First-principles data

- LaRu2BiO6 (#155): PET-OMat-S (machine-learned potential) volume 12.4 Å³/atom
- Co3NiCu (R3m), -1.6% uniaxial strain along [0001]: SevenNet-0 (machine-learned potential) energy relative to the unstrained cell 1.955 meV/atom, uniaxial stress, positive in tension -3.505 GPa
- IrP4 (#71): PBE+D3(BJ) density 7.052 g/cm³, mean distance to the nearest neighbour 2.342 Å, lattice constant a 3.285 Å, lattice constant b 4.730 Å, lattice constant c 9.581 Å, mean distance from the Ir site to its 8 nearest neighbours 2.472 Å
- Li3Ag3PAs (#156), +1% uniaxial strain along [0001]: PET-OMAD-S (machine-learned potential) volume 16.4 Å³/atom
- cubic perovskite lead metastannate: DFT-PBE lattice constant a 4.130 Å, density 8.811 g/cm³, mean distance to the nearest neighbour 2.236 Å [experimental value: PbSnO3 (phase not stated): density 8.1 g/cm³]
- Mn3SbO4F3 (#146): PBE+U magnetic moment 0.00 μB/atom
- 1T-nickel ditelluride (#164): DFT (LDA) density of states within about 0.2 eV of the Fermi level 0.508 states/eV per atom, mean Fermi velocity 6.310 10⁵ m/s
- CuWO4 (P-1), +3% biaxial strain in the (010) plane: CHGNet 0.3.0+D3(BJ) (machine-learned potential) volume 11.7 Å³/atom [experimental value: unstrained CuWO4 (P-1): volume 11.10 Å³/atom (diffraction)]